{"formula": "CoZn₃", "sg": "P6₃/mmc", "xc": "DFT-r2SCAN", "cell volume per atom [Å3/atom]": 12.8}
{"formula": "Ba₂Hf₇O₁₆", "sg": "R-3", "xc": "DFT-HSE06", "computed minimum direct band gap [eV]": 5.93, "bandgap calculated with spin–orbit coupling (SOC) [eV]": 5.71}
{"formula": "SrCu4Sn2", "sg": "I4/mcm", "case": "(110) surface", "xc": "DFT-r2SCAN", "surface energy per unit area [J m⁻²]": 0.95}
{"formula": "Ag2MgGeTe4", "sg": "I-42m", "case": "temperature: 300, bands: hse06, carriers: holes, doping: 19", "xc": "perturbation theory (r2SCAN)", "high-frequency dielectric constant used as input to AMSET": 10.2}
{"formula": "Mg2C3", "sg": "Pnnm", "xc": "r2SCANh, of the electrons alone, at long wavelengths", "optical birefringence": 0.713, "refractive index": 2.237}
{"formula": "Ba₅C₂₄F₈", "sg": "P-3", "xc": "DFT-r2SCAN", "magnetic moment per atom [μB per atom]": 0.00}
{"formula": "Sn₂Bi", "sg": "R-3m", "xc": "DFT-r2SCAN", "magnetic moment per atom [μB per atom]": 0.00}
{"formula": "LaMgZnNbN4", "sg": "Cc", "xc": "DFT-r2SCAN", "computed Kane energy at the minimum direct band gap [eV]": 0.02}
{"formula": "ordered Hg₀.₂₅Zn₀.₇₅", "sg": "Pnma", "xc": "DFT-r2SCAN", "magnetic moment per atom [μB per atom]": 0.00}
{"formula": "BaNbO2N", "sg": "P31", "xc": "r2SCANh", "electronic part of the relative permittivity (εel)": 5.78, "min. optical phonon freq. (Γ point) [cm^-1]": 101, "ω_max(Γ) with LO–TO splitting [cm^-1]": 952}
{"formula": "Li₅AuTa₂Te₈", "sg": "P-42m", "xc": "DFT-r2SCAN", "computed E_gap [eV]": 1.70}
{"formula": "KAgTa2O6", "sg": "R32", "xc": "DFT-r2SCAN", "cell volume per atom [Å3/atom]": 12.5}
{"formula": "cubic SrTiO3", "sg": "Pm-3m", "xc": "DFT-HSE06", "computed E_gap [eV]": 3.34, "measured": "band gap = 3.2 eV (powder, photoelectrochemical photocurrent spectrum)"}
{"formula": "BiAuO₂", "sg": "P2₁2₁2₁", "xc": "r2SCAN with the gap of HSE06, with independent particles", "k (film, λ = 248 nm)": 1.63, "index of refraction of the film at 248 nm": 2.84}
{"formula": "B3 beryllium telluride", "case": "(110) face", "xc": "DFT-r2SCAN", "valence band maximum below the vacuum level [eV]": 5.49}
{"formula": "KBaIn2Nb4O12", "sg": "R-3m", "xc": "DFT-r2SCAN", "G [GPa]": 102, "E-modulus [GPa]": 259}
{"formula": "Se5S", "sg": "C2", "case": "temperature: 600, bands: hse06, carriers: holes, doping: 19", "xc": "strained cells' stresses (r2SCAN)", "P-wave modulus (AMSET input) [GPa]": 22}
{"formula": "Ir3B", "sg": "R-3c", "xc": "Meep, on r2SCAN", "ER of the wire-grid polarizer (WGP) at 248 nm [dB]": 33.5, "wire-grid transmission for the passed polarisation at 248 nm [%]": 44}
{"formula": "CsRbTlAsTe₃", "sg": "P2₁3", "case": "(210) face", "xc": "r2SCAN+rVV10", "surface energy per unit area [J m⁻²]": 0.30}
{"formula": "ScNi", "sg": "Pm-3m", "xc": "DFT-r2SCAN", "bulk modulus B0 [GPa]": 117}
{"formula": "SrCu₂O₄", "sg": "I4₁/a", "xc": "r2SCANh", "magnetic moment per atom [μB per atom]": 0.00}
{"formula": "ZnGaAlHfN₄", "sg": "I-4", "xc": "DFT-HSE06", "enthalpy of formation [eV/atom]": -0.95}
{"formula": "NiRh₃Si₈", "sg": "Pm-3m", "xc": "DFT-r2SCAN", "width of the energy window where the principal components of Re ε differ in sign [eV]": 0.00, "C* value in CIELAB colour space": 9, "lightness in CIE L*a*b* colour space": 72, "a* (CIE 1976 L*a*b*)": 6, "CIELAB yellow-blue coordinate b*": 7, "lowest plasma energy ħω_p over all polarisations [eV]": 4.27}
{"formula": "langbeinite-type Cs₂Ni₂Mo₃O₁₂", "case": "temperature: 300", "xc": "r2SCAN+U", "r2SCAN+U BTE 4ph share of heat-carrying phonon scattering at room temperature [%]": 19.7, "mean free path at which the normalized cumulative κph reaches 0.5 at room temperature in r²SCAN+U BTE calculations [nm]": 29.4}